Within r²SCAN+SOC, the (100) surface of Pt2AgGa2 in P4/mbm (3.7 Å film) (remark: doubtful) is found to have an electron work function of 4.85 eV.
Within HSE, the (100) surface of ScZr2Au6 in C2/m (8.6 Å film) is found to have a N(E) within ~0.2 eV of E_F of 0.412 states/eV per atom.
Within MGGAC, a (11-20)-oriented Fe surface in P6/mmm (9.5 Å film) is found to have a calculated bandgap of 0.00 eV. As measured, bulk Fe (Im-3m) has a band gap of 0 eV (a metal, no gap).
Within sX-LDA, a (100)-oriented Cu2BeBr4 surface in I-42m (8.4 Å film) is found to have a calculated lowest direct band-gap energy E_dir of 4.400 eV.
Cu4CaAs2 in R-3m was studied in r²SCAN+SOC, where its N(E) within ~0.4 eV of E_F equals 0.197 states/eV per atom.
Within HSE06+D3(BJ), a 2D slab of α-ZrNCl (2 layers) is found to have an E_vac − E_VBM of 7.19 eV.
Within HSE, TiZr3O8 in Cm is found to have an average distance from Ti to its 5 nearest neighbors of 1.958 Å and an average distance from Zr to its 5 nearest neighbors of 2.063 Å.
Sb substituting for Te (site 4 of 6) in Ge3Bi2Te6 in Cm (1 in 18) was studied in r²SCAN (remark: doubtful: it includes the strain energy of another functional's geometry), where its substitution energy E_sub equals 0.47 eV.
Within r²SCAN+D3(BJ), a (10-10)-oriented Bi2BaLi4 surface in R-3m (7.0 Å film) (remark: doubtful: the cells may differ in a second way, such as a distortion that only some of them made, so their differences needn't come from the stated change) is found to have an E_vac − E_VBM of 2.93 eV.
a (010)-oriented Al3InP2As2 surface in Cm (4.0 Å film) was studied in r²SCAN+D3(BJ), where its E_vac − E_VBM equals 5.94 eV.
Within N12-SX, the neutral point defect Ca_Zn in Zn2Cu2Ca3P4 in P-3m1 (44-atom cell) is found to have a calculated largest E_g near the Fermi energy of 0.618 eV and a calculated E_LUMO − E_HOMO of 0.618 eV.
The neutral point defect Vac_S (site 1 of 4) in a sheet of PtHf3S8 (36-atom cell, from the pure elements) was studied in HSE, where its formation energy equals 1.91 eV.
AlAg2Ba in P6_3/mmc was studied in GGA-PBEsol, where its N(E) within ~0.2 eV of E_F equals 0.546 states/eV per atom, its G_H equals 20.60 GPa, its VRH Young's modulus equals 53.83 GPa, its stiffness matrix element C11 equals 100.3 GPa, its stiffness matrix element C12 equals 36.01 GPa and its stiffness matrix element C13 equals 21.55 GPa.
Within SCAN+rVV10, a (001)-oriented TiZrN2 surface in I4_1/amd (4.4 Å film) (remark: doubtful: it includes the strain energy of another functional's geometry) is found to have a surface energy of 1.75 J/m2.
Mg6W3O14N in Cm (close pair) was studied in PET-OMat-S (machine-learned potential), where its pair interaction energy (negative = attractive) equals -2.180 eV.
Within HISS, the point defect Ge_Sn in SnB2O3F2 in P31m (1 in 8) is found to have a calculated largest E_g near the Fermi energy of 6.330 eV and a calculated E_LUMO − E_HOMO of 6.330 eV. Experimentally, undoped SnB2O3F2 (P31m) has a band gap of 5.1 eV (powder, UV-vis reflectance).
The neutral point defect Vac_Zn in ZnCa2BaSe4 in Cmcm (32-atom cell) was studied in r²SCAN, where its average outward relaxation of the first-neighbor shell around the defect equals 0.045 Å and its largest displacement of a host atom equals 0.151 Å.
Within optB88-vdW, SnGaZr4N2 in P-6m2 is found to have a N(E) within ~0.4 eV of E_F of 0.421 states/eV per atom.
Within r²SCAN, the point defect Ni_V in V2CaO4 in Cmcm (1 in 12) (remark: doubtful) is found to have a lattice constant a of 3.034 Å, a unit-cell edge length b of 9.730 Å, a c-axis lattice parameter of 9.944 Å, an avg. dopant–NN distance (6 neighbors) of 2.097 Å and a ΔV/V (per-atom volumes) of -0.481 %.
Within DFT-LDA, Ni2PtFe3 in Cmmm is found to have a magnetic moment per atom of 1.59 μB/atom.
Zn2Cd2S3Se in R3m was studied in Stillinger-Weber (force field), where its min. optical phonon freq. at Γ (imag. as negative) equals 63.03 1/cm.
Within r²SCAN+D3(BJ), a sheet of MoReS4 in Pm (2 layers) is found to have a calculated bandgap of 0.34 eV.
Within DD-r²SCANH, Ga substituting for Zn in BeZnS2 in I-42d (1 in 8) is found to have a calculated largest E_g near the Fermi energy of 2.646 eV and a calculated E_LUMO − E_HOMO of 0.000 eV.
Ga2HgSe2 in C2/m was studied in GGA-PBEsol, where its min. optical phonon freq. at Γ (imag. as negative) equals 12.93 1/cm.
RbAgO2 in Cmcm was studied in HSE, where its calculated largest E_g near the Fermi energy equals 2.823 eV and its calculated E_LUMO − E_HOMO equals 2.823 eV.
Within MACE-MPA-0 (machine-learned potential), Ni8Rh4W3Nb in I4/mmm is found to have a polycrystalline transverse sound velocity of 2.977 km/s and a Debye temperature from elastic wave velocities of 421.5 K.
Within HSE, the point defect Hg_In in InAg2Y5 in I4/mcm (1 in 4) is found to have a N(E) within ~0.4 eV of E_F of 0.928 states/eV per atom.
La4GeTe3 in Cmmm was studied in r²SCAN, where its N(E) within ~0.4 eV of E_F equals 0.450 states/eV per atom.
Within r²SCAN, Cu10NiCo5 in Amm2 is found to have a magnetic moment per atom of 0.62 μB/atom.
Within HSE12, Cu2Rh2Ir3 in Imm2 is found to have a N(E) within ~0.4 eV of E_F of 0.655 states/eV per atom.
Al5P3Sb2 in Imm2 was studied in GGA-PBEsol, where its longitudinal sound speed in the polycrystalline material equals 6.036 km/s, its polycrystalline transverse sound velocity equals 3.368 km/s and its Debye temperature from elastic wave velocities equals 389.5 K.
Within PBE0, PtNiTl4Br8 in I4/mmm (remark: doubtful: it includes the strain energy of another functional's geometry) is found to have a mixing enthalpy with respect to P4/mmm Tl2PtBr4 and P4/mmm Tl2NiBr4 of -0.889 meV atom⁻¹.